Simulation summary

According to rigid-ion Morse (force field), SrCaZr2O6 in #123 (remark: without LO-TO splitting) has a highest optical phonon frequency at Γ of 920 cm⁻¹.
According to rSCAN, 3C-silicon carbide in #216 (+2.4% uniaxial strain along [001]) (remark: without LO-TO splitting) has a highest optical phonon frequency at Γ of 790 cm⁻¹. When unstrained SiC (3C (zinc blende), F-43m) is measured, the highest zone-centre phonon is 797.5 cm⁻¹ (292 K, FTIR reflectance).